We ran DFT-PBEsol on bismuth indium gallium oxide (Bi2InGaO6) [P-6m2, #187] (at 4.5 GPa) and found that its cell volume per atom is 13.9 Å³/atom. When PbAs2S4 [Pnma, #62] (at 1.5 GPa) is calculated with DFT-PBE, the cell volume per atom is 22.2 Å³/atom. In experiments on PbAs2S4 (Pnma) at ambient pressure, the volume is 23.16 Å³/atom (diffraction). When tantalum niobium phosphide (Ta2Nb3P5) [R-3m, #166] is calculated with DFT-PBE, the cell volume per atom is 16.3 Å³/atom. We ran MACE-MPA-0 (machine-learned potential) on strontium silver indium oxide (Sr2AgInO4) [P4/mmm, #123] and found that its cell volume per atom is 18.5 Å³/atom. We ran PET-OMat-S (machine-learned potential) on rubidium vanadium chloride (RbVCl3) [P63/mmc, #194] and found that its cell volume per atom is 27.7 Å³/atom. Experimentally, it has a volume of 25.77 Å³/atom (diffraction). When tantalum rhenium molybdenum phosphide (TaReMo2P4) [Pmm2, #25] is calculated with DFT-PBE, the cell volume per atom is 14.8 Å³/atom. When SrHf5 [P2/m] (+2.25% uniaxial strain along [010]) is calculated with DFT-r2SCAN, the cell volume per atom is 25.5 Å³/atom. We ran PET-OMAD-S (machine-learned potential) on Sn3Si7C2 [P3m1, #156] (at 2 GPa) and found that its cell volume per atom is 20.3 Å³/atom. When In2PAs [P3m1, #156] (-1% uniaxial strain along [0001]) is calculated with DFT-PBEsol, the cell volume per atom is 26.6 Å³/atom. We ran DFT-r2SCAN on GeSiO4 [Imm2] (at 5 GPa) and found that its cell volume per atom is 16.4 Å³/atom. When Co4NiAl5 [P4/m] (-3.6% biaxial strain in the (001) plane) is calculated with DFT-PBE, the cell volume per atom is 11.6 Å³/atom. We ran PBE+U on Li5CoMn2O8 [C2] and found that its cell volume per atom is 8.4 Å³/atom. When Si3GeSn2 [Imm2, #44] is calculated with DFT-PBE, the cell volume per atom is 25.9 Å³/atom. We ran PET-OMat-S (machine-learned potential) on scandium gallium aluminum nitride (ScGa2Al3N6) [Cm, #8] and found that its cell volume per atom is 11.6 Å³/atom. We ran DFT-PBEsol on magnesium tin oxide (MgSnO2) [P-6m2, #187] and found that its cell volume per atom is 15.4 Å³/atom. When ZrCu2Cd [Fm-3m] is calculated with DFT-PBEsol, the cell volume per atom is 15.8 Å³/atom.